| formula | symmetry | system | functional | result | observed |
|---|---|---|---|---|---|
| CdI2-type SiS2 | P-3m1 | - | HSE06 hybrid DFT | Eg (HSE06, freestanding monolayer) 2.23 eV | - |
| MnCu4C2S2 | P-1 | - | r²SCAN+rVV10 | maximum local magnetic moment 4.14 μ_B; volume magnetization μ0M 0.00 T; absolute value of the spin polarization at EF 0.00 %; E(lowest non-FM order) − E(FM) -160 meV per magnetic atom | - |
| InZr3N5 | Pmma | - | r2SCAN meta-GGA | magnetic moment per atom 0.00 μB per atom | - |
| K2Ba2GaGe2 | Pm | - | r2SCAN meta-GGA | formation energy -0.47 eV per atom | - |
| FeAlRh2O6 | P-6m2 | - | r²SCAN+U | formation energy -1.73 eV per atom | - |
| ScGaHfO5 | P-1 | - | r²SCAN+rVV10 | V/N 10.9 Å³/atom | - |
| Ba3Mn2Cu4As2Te4 | I4/mmm | - | r²SCAN+rVV10 | D_calc 6.46 g/cm³; atomization energy per atom 3.95 eV per atom | - |
| Co9Ge4B2 | I-42m | - | r2SCAN meta-GGA | bulk modulus 207 GPa | - |
| indium vanadate | C2/c | - | r2SCAN meta-GGA | V/N 12.3 Å³/atom | InVO4 (Cmcm): volume = 13.53 Å³/atom (diffraction) |
| GaMo3N5 | P21/m | - | r²SCAN+rVV10 | D_calc 7.32 g/cm³; formation energy with respect to competing phases 103 meV atom⁻¹; atomization energy per atom 5.55 eV per atom; density of states at the Fermi energy 0.08 per eV per atom | - |
| Sc2HfSi | P-4 | - | r2SCAN meta-GGA | magnetic moment per atom 0.00 μB per atom | - |
| NaCa3MgAlIr2O12 | I41/a | - | r2SCAN meta-GGA | D_calc 5.82 g/cm³; formation energy with respect to competing phases 23 meV atom⁻¹; atomization energy per atom 5.25 eV per atom; density of states at the Fermi energy 0.00 per eV per atom | - |
| Sr5P2O2 | Cmcm | - | r2SCAN meta-GGA | calculated direct band gap 1.50 eV | - |
| SrZnSb3 | C2/m | - | r2SCAN meta-GGA | calculated energy band gap 0.00 eV | - |
| Cu3CdSbS5 | Pnma | - | r²SCAN+rVV10 | formation energy -0.36 eV per atom | - |
| Ni2CoMoO6 | P-1 | - | r²SCAN+U | V/N 10.8 Å³/atom | - |
| AuSbO | P21/m | - | r²SCAN+rVV10 | magnetic moment per atom 0.00 μB per atom | - |
| thallous oxide | P-3m1 | - | HSE06 hybrid DFT | calculated energy band gap 0.83 eV | - |
| ZnGe2P2 | F222 | - | r²SCAN+rVV10 | formation energy -0.20 eV per atom | - |
| FeV(BO3)2 | R-3 | element: V | PBEsol+U+V | mean U_LR 6.14 eV; mean linear-response V (metal–ligand) 1.07 eV; d-projected weight at the valence-band maximum (VBM) within PBEsol+U+V 17 % | - |
| AcCoNi4 | P-6m2 | (11-20) surface plane | DFT (PBEsol) | work function φ 3.75 eV | - |
| RbPaN2 | R-3m | - | r2SCAN meta-GGA | relative energy of the chalcopyrite phase 311 meV atom⁻¹ | - |
| Cu4FeTiO6 | P-1 | - | r²SCAN+U | shear modulus of elasticity 37 GPa; elastic modulus (E) 100 GPa | - |
| hafnia | Pmn21 | nonmagnetic calculation | r2SCAN meta-GGA | calculated direct band gap 4.63 eV | HfO2 (phase not stated): smallest direct gap = 5.9 eV |
| RbBC8 | P-6 | - | r²SCAN+rVV10 | formation energy -0.09 eV per atom | - |
| MnFeF5 | Pmma | - | r²SCAN+U | maximum local magnetic moment 4.06 μ_B; volume magnetization μ0M 0.00 T; E(lowest non-FM order) − E(FM) -84 meV per magnetic atom | - |
| CoHfSnO6 | P21212 | - | r²SCAN+U+rVV10 | maximum local magnetic moment 0.90 μ_B; volume magnetization μ0M 0.00 T | - |
| Fe3SnO5F3 | Pm | - | r²SCAN+U | V/N 11.3 Å³/atom | - |
| GaGeCO6 | P1 | - | r²SCAN+rVV10 | maximum local magnetic moment 0.57 μ_B; volume magnetization μ0M 0.00 T; E(lowest non-FM order) − E(FM) -21 meV per magnetic atom | - |
| Ca3RuInP4 | Cm | - | r2SCAN meta-GGA | formation energy -1.05 eV per atom | - |
| Ni2MnO4 | Imma | - | r²SCAN+U | magnetic moment per atom 1.00 μB per atom | - |
| ordered Cr2Se0.5S2.5 | Iba2 | - | r²SCAN+rVV10 | D_calc 4.16 g/cm³; formation energy with respect to competing phases 81 meV atom⁻¹; atomization energy per atom 4.25 eV per atom | - |